First-principles data

Compound  Space group  Case  expt.  Functional  Remark  Result
VZn2Ge  P4/mmm  -  -  SevenNet-0 (machine-learned potential)  doubtful: it relaxed to a cell whose proportions differ from the given one's by over 8%  lowest zone-center optical phonon frequency (negative if imaginary) 73.46 cm⁻¹
Na3V6N11  P4bm  at 10 GPa  -  PBEsol  -  volume per atom 11.4 Å³ per atom
wurtzite SiC  -  initially wurtzite  -  PET-OMat-S (machine-learned potential)  -  energy relative to the C2/m phase -719.1 meV/atom
PrOCl  P4/nmm  under biaxial strain of -3% in the (001) plane  -  PBE  -  electronic DOS in a window of about ±0.2 eV centered on the Fermi energy 3.627 states/eV per atom; near-EF spin polarization 100 %; largest atomic spin magnetic moment 1.942 μ_B
Al2NAs  Pmn2_1  -  -  PBE  -  electronic DOS in a window of about ±0.2 eV centered on the Fermi energy 0.084 states/eV per atom
KScZr2O6  Pmm2  -  -  SCAN  -  theoretical band gap 3.43 eV
HfTiSi2  Pmn21  -1% uniaxial strain along [100]  -  PBEsol  -  first-shell Hf bond distance (max.) 2.902 Å; average lateral strain 0.301 %
HfZr2O6  I4/mmm  at 6 GPa  -  PBE  -  conduction-band effective mass 0.79 m_e
ZrSi3C4  P3m1  -  -  LDA  -  conduction-band effective mass 0.65 m_e
B1 PbSe  -  under biaxial strain of -2% in the (001) plane  unstrained PbSe (NaCl type, Fm-3m): zone-centre TO phonon 44 cm⁻¹ (77 K)  PBE+rVV10L  without LO-TO splitting  ω_max(Γ) 72 cm⁻¹
Re2Cr  P-3m1  -  -  MACE-MPA-0 (machine-learned potential)  -  polycrystalline shear modulus in the Voigt-Reuss-Hill approximation 63.80 GPa; E_VRH 175.5 GPa; C11 350.1 GPa; C12 196.7 GPa; C13 162.4 GPa; C33 370.1 GPa
LaLuAl2O6  Pmma  -  -  PBE  -  ΔEf -3.29 eV atom⁻¹
ordered Se1.5S5.5As  P-1  ε_[001] = +1.6%, uniaxial  -  HSE06@PBE  -  theoretical band gap 1.57 eV
alpha-LiGaO2  R-3m  -1.5% uniaxial strain along [0001], other dimensions held  -  PET-OMat-S (machine-learned potential)  without LO-TO splitting  ω_max(Γ) 562 cm⁻¹
PbGeC2  P-4m2  +2% strain along [110], no Poisson relaxation  -  PBEsol  -  strain energy per atom 3.859 meV/atom; applied uniaxial stress (σ > 0 for tension) 4.294 GPa
ordered Sn0.5Si0.5C  P-4m2  +1% (100) biaxial strain, out-of-plane dimension fixed  -  LDA  -  strain energy per atom 3.501 meV/atom; mean in-plane normal stress in the tension-positive convention 4.504 GPa
W2MoSi6  C222  under biaxial strain of +1% in the (001) plane  -  CHGNet 0.3.0 (machine-learned potential)  -  strain energy per atom 1.114 meV/atom; mean in-plane normal stress in the tension-positive convention 1.245 GPa
TaWSe4  -  freestanding sheet, +0.75% in-plane biaxial strain  -  PBEsol  -  average nearest-neighbour interatomic distance 2.546 Å; thickness d from the bottommost to the topmost atom 3.349 Å; smallest first-neighbour distance of tungsten 2.540 Å; first-shell W bond distance (max.) 2.546 Å
Zr3Nb2WN6  Cmmm  with the lattice vectors of Ti3Nb2WN6  -  r2SCAN  -  electronic DOS in a window of about ±0.4 eV centered on the Fermi energy 0.381 states/eV per atom
ordered W0.5Mo0.5O3  -  freestanding sheet, +1.5% in-plane biaxial strain  -  LAK  doubtful  ionization energy 8.09 eV
NiCu3  R-3m  under biaxial strain of +1% in the (0001) plane  -  MEAM (force field)  -  volume per atom 11.7 Å³ per atom
w-AlN  -  -  -  PBEsol+D3(BJ)  -  orientationally averaged effective hole mass (harmonic average) 0.647 m_e
Si7C  P-43m  under biaxial strain of -3% in the (001) plane  -  r2SCAN  -  volume per atom 16.6 Å³ per atom
NaBiS2  P4/mmm  at 1 GPa  NaBiS2 (alloy, Fm-3m): band gap 1.4 eV (nanostructure, optical absorption)  PBE  -  theoretical band gap 0.00 eV